As2TeS2 (P21/c); DD-r2SCANH with spin-orbit coupling; calculated band gap: 2.08 eV
rocksalt lead polonide, (311) surface; r2SCAN+rVV10; surface energy: 0.44 J/m2
orthorhombic Li4Bi2O5 (Cmcm, No. 63); DD-r2SCANH with spin-orbit coupling; excess of the least direct gap over the band gap by DD-r2SCANH: 0.00 eV
orthorhombic rubidium calcium bromide (Pnma, No. 62); r2SCAN+rVV10; volume: 34.1 Å³/atom
cubic CaPd2Sn (Fm-3m, No. 225); DFT-PBEsol; magnetic moment: 0.00 μB/atom
KZr3AsS4 (Pmma), wavelength: 633, thickness: 10; r2SCAN+rVV10, for the best-conducting or the mean polarisation (remark: above a zero of ε1 at 0.90 eV that is too damped to count); energy of the lowest plasmon for the best-conducting or the mean polarisation: 12.75 eV
K2CuNbSe4 (Fddd); r2SCAN+rVV10; static dielectric constant: 8.1
tetragonal TiW2 (I4/mmm, No. 139); DFT-PBEsol; logarithmic mean energy of the phonons that couple: 15.3 meV; London penetration depth without defects: 38 nm; coherence length without defects: 255 nm; spread of the superconducting gap over the Fermi surface: 99 %; product of λ and the phonons' mean square energy: 226 meV²
TlAcSe2 (I41/amd); DFT-r2SCAN; formation energy: -1.63 eV/atom
LiRuAl2 (Fm-3m); DFT-r2SCAN; density: 5.01 g/cm³; energy above competing phases: 63 meV/atom; cohesive energy: 4.28 eV/atom; states at Fermi level: 0.36 per eV per atom
orthorhombic lanthanum monosilicide (Cmcm, No. 63); DFT-PBEsol; density: 5.61 g/cm³; states at Fermi level: 0.80 per eV per atom [experiment: LaSi (orthorhombic, Pnma): density 5.386 g/cm³ (X-ray density)]
orthorhombic CuMg3O4 (Cmmm, No. 65); DFT-r2SCAN; calculated band gap: 1.15 eV
Ca2BeSi2O7 (P-421m); DFT-r2SCAN; formation energy: -3.24 eV/atom
Tl3NbS4 (I-43m); r2SCAN, averaged at 300 K; mean hole mass: 1.00 mₑ
antiperovskite Sr3SbN (Pm-3m, No. 221); r2SCAN+rVV10; magnetic moment: 0.00 μB/atom
rhombohedral PbSnTe2 (R-3m, No. 166); DFT-r2SCAN; electronic permittivity: 33.40 [experiment: Pb0.50Sn0.50Te (alloy, NaCl type, Fm-3m): electronic permittivity 39.3 (4.5e+20 carriers per cm³, 300 K, p-type, Drude fit, infrared reflectivity)]
WO3 (Cmcm); r2SCAN+D4; hole mass in the lightest direction: 1.13 mₑ; holes' distance to the next band at their edge: 0.00 eV; mean electron mass within the layers: 0.22 mₑ
monoclinic TlPb2Nb3O10 (C2/m, No. 12); DFT-r2SCAN; electron effective mass: 1.65 m_e
monoclinic CaInCl4 (C2/m, No. 12); r2SCAN+rVV10; magnetic moment: 0.00 μB/atom
cubic indium(I) bromide (Pm-3m, No. 221); DFT-HSE06; calculated band gap: 1.40 eV [experiment: InBr (Cmcm): band gap 2.13 eV (an indirect exciton gap, at 2 K, by wavelength-modulated absorption, on a single crystal)]
tetragonal SrRhSi (P4/nmm, No. 129); DFT-r2SCAN; resistivity at 300 K of a square wire 8 nm wide in r2SCAN: 30.7 μΩ cm
tetragonal MgRuSb (P4/nmm, No. 129); r2SCAN, at 300 K with vibrations; volume at 300 K with vibrations by r2SCAN: 19.75 Å³ per atom
tetragonal FeIr8 (I4/mmm, No. 139); DFT-r2SCAN; density: 21.03 g/cm³; energy above competing phases: 33 meV/atom; cohesive energy: 6.88 eV/atom; states at Fermi level: 0.84 per eV per atom
orthorhombic RaAu (Cmcm, No. 63); anisotropic Eliashberg theory in PBEsol; superconducting temperature by anisotropic Eliashberg theory: 0.0 K